HSE06 run on HfTiS4 (P-3m1), -2% biaxial strain in the (0001) plane finished: calculated smallest direct gap = 1.177 eV
PBE0@PBE run on Ge2SSe (Pmn21) finished: calculated smallest direct gap = 2.386 eV [experimental value: Ge2SSe (alloy, Pnma): smallest direct gap 1.38 eV (polarised absorption and photoreflectance)]